hcp gold (P6₃/mmc); GGA-PBE (remark: doubtful); DOS within ~0.4 eV of E_F 0.313 states/eV per atom
BiYO₃ (11-20) surface (P3m1), 7.5 Å film; HSE06@PBE; calculated direct gap E_g,dir 3.907 eV [measured: BiYO3 (defective fluorite-type cubic, Fm-3m): smallest direct gap 3.6 eV (film, spectroscopic ellipsometry and optical transmission)]
HfW (100) surface (Cmmm), 6.7 Å film; GGA-PBEsol (remark: doubtful: it includes the strain energy of another functional's geometry); E_surf 2.54 J/m^2
ordered W₀.₅Mo₀.₅Ge, (10-10) film, about 8 Å thick; GGA-PBEsol; E_vac − E_F 4.48 eV
ordered In₀.₇₅Ga₀.₂₅N (010) surface (Cm), 7.0 Å film; GGA-PBE; ionization potential (IP) 5.40 eV
GaAl5P6 (Pmm2); PBE0; calculated VBM–CBM gap 3.02 eV
YScInN3 (P3m1), Sn substituting for Sc, 1 in 4; vdW-DF (remark: doubtful: it includes the strain energy of another functional's geometry); substitution energy 5.88 eV
AgP2 (P21/c); GGA-PBEsol; minimum distance between any two atoms 2.199 Å
ordered PtGe₀.₅Si₀.₅ (100) surface (Pmn2₁), 5.5 Å film; GGA-PBE; E_surf 1.23 J/m^2
Si₃CGe₂ (P3m1); GGA-PBEsol; cell volume per atom 17.5 Å³/atom
ordered In₀.₅Al₀.₅P (P3m1), neutral aluminum on the phosphorus site (next to 4 Al), 32-atom cell; GGA-PBE; average outward displacement of the defect's nearest neighbors 0.157 Å; max. displacement of host atoms 0.164 Å
SnGe₂N₄ (I-42d); r2SCAN meta-GGA; formation energy per atom 0.02 eV atom⁻¹
GdCl3 (P63/m), (0001) surface, 8.1 Å film; DFT-LDA (remark: doubtful: it includes the strain energy of another functional's geometry); E_surf 0.55 J/m^2
TaNbN (P31m); LAK; DOS within ~0.4 eV of E_F 0.359 states/eV per atom
Bi₂Si₃O₉ (P6₃/m), lead incorporated on the bismuth sublattice, 1 in 4; GGA-PBEsol; lattice parameter along the a axis 6.776 Å; unit-cell parameter c 9.692 Å; mean dopant–neighbour distance over the 3 closest atoms 2.260 Å; ΔV/V (per-atom volumes) 0.294 %
hexagonal diplatinum silicide (10-10) surface, 22.5 Å film; vdW-DF2 (remark: doubtful: it includes the strain energy of another functional's geometry); E_surf 0.78 J/m^2